First-principles data

PdNi5, thin film exposing the (100) face, ~8 Å slab cut parallel to the {110} planes of the cubic parent structure
functional: PBE+rVV10L
magnetic moment: 0.63 Bohr magnetons per atom

CdMnCl4 in P2/m
functional: PBE+U
magnetic moment: 0.83 Bohr magnetons per atom

L12 Ni3Pd
functional: DFT (LDA)
magnetic moment: 0.59 Bohr magnetons per atom
lab value: Ni0.75Pd0.25 (alloy, Fm-3m): saturation moment per atom = 0.59 μB

Pr2O3 in P-3m1
functional: DFT (PBEsol)
magnetic moment: 0.80 Bohr magnetons per atom

L11 CoPt (11-20), 6.7 Å thick film
functional: DFT (PBEsol)
magnetic moment: 1.15 Bohr magnetons per atom

CrCdSTe (11-20) in P3m1, 7.6 Å thick film
functional: DFT (PBE)
magnetic moment: 0.75 Bohr magnetons per atom

L10 NiMn in P4/mmm, (110) surface, 6.1 Å film
functional: DFT (PBE)
magnetic moment: 2.21 Bohr magnetons per atom

L12 Fe3Pt (111) in Pm-3m, 6.4 Å thick film
functional: WC
magnetic moment: 2.19 Bohr magnetons per atom

Co3Ni2 in C2/m
functional: WC
magnetic moment: 1.23 Bohr magnetons per atom
lab value: Co0.6Ni0.4 (alloy, Fm-3m): saturation moment per atom = 1.33 μB

Co2Ni2PtCuAl6 in Pmm2
functional: DFT (PBEsol)
magnetic moment: 0.08 Bohr magnetons per atom

fcc Ni
functional: DFT (PBE)
magnetic moment: 0.67 Bohr magnetons per atom
lab value: saturation moment per atom = 0.616 μB (extrapolated to 0 K)

bcc Fe in Im-3m
functional: DFT (PBE)
magnetic moment: 2.13 Bohr magnetons per atom
lab value: saturation moment per atom = 2.22 μB (magnetization)

CrNiTe2, (11-20) film, about 8 Å thick
functional: DFT (r2SCAN)
remark: doubtful
magnetic moment: 0.90 Bohr magnetons per atom

CdMnBr4, nanosheet
functional: WC
magnetic moment: 0.83 Bohr magnetons per atom

NbC, thin film exposing the (001) face, about 9 Å thick, with chromium in place of the outermost niobium
functional: DFT (PBE)
magnetic moment: 0.48 Bohr magnetons per atom

Fe2Ni in Cmme
functional: DFT (r2SCAN)
magnetic moment: 1.97 Bohr magnetons per atom

FeAlF5 (100) in Immm, 9.0 Å thick film
functional: DFT (PBEsol)
magnetic moment: 0.57 Bohr magnetons per atom

CrFeCoZn (110) in F-43m, 6.1 Å thick film
functional: DFT (PBEsol)
magnetic moment: 1.48 Bohr magnetons per atom

MnZnPCl in R3m, nanosheet, 2L
functional: PBE+D3(BJ)
remark: not the ground state; doubtful: the k-mesh, or the interpolation on it, may be too coarse
magnetic moment: 1.23 Bohr magnetons per atom

Fe3Sn (110) in Fm-3m, 4.2 Å thick film
functional: DFT (LDA)
magnetic moment: 1.74 Bohr magnetons per atom

TiMo, thin film exposing the (010) face, approximately 12 Å thick, {110} in cubic notation, with nickel replacing the outermost titanium
functional: DFT (PBEsol)
magnetic moment: 0.00 Bohr magnetons per atom

CoFe (10-10) in R-3m, 4.3 Å thick film
functional: DFT (PBEsol)
remark: doubtful
magnetic moment: 2.19 Bohr magnetons per atom

DyFe2Ge2 in I4/mmm, (100) surface, 4.0 Å film
functional: DFT (PBE)
magnetic moment: 1.67 Bohr magnetons per atom

Fe2Co2Ni in C2/m
functional: DFT (PBE)
magnetic moment: 1.83 Bohr magnetons per atom

RhCo in Amm2
functional: DFT (r2SCAN)
magnetic moment: 1.41 Bohr magnetons per atom

CoAg (11-20) in R-3m, 9.5 Å thick film
functional: DFT (PBEsol)
magnetic moment: 0.89 Bohr magnetons per atom

Cu2Sb-type MnAlGe (100), 3.8 Å thick film
functional: DFT (PBEsol)
magnetic moment: 0.97 Bohr magnetons per atom

dhcp Co (0001) in P63/mmc, 4.0 Å thick film
functional: DFT (PBE)
magnetic moment: 1.70 Bohr magnetons per atom

VSnSe4 in P2/m
functional: r2SCAN+D3(BJ)
magnetic moment: 0.18 Bohr magnetons per atom

RuCoCu2 in P3m1
functional: DFT (PBEsol)
magnetic moment: 0.29 Bohr magnetons per atom

ilmenite NiTiO3 (0001) in R-3, 9.0 Å thick film
functional: DFT (PBEsol)
remark: not the ground state
magnetic moment: 0.40 Bohr magnetons per atom

MgFeF4 in Cmmm
functional: DFT (r2SCAN)
magnetic moment: 0.67 Bohr magnetons per atom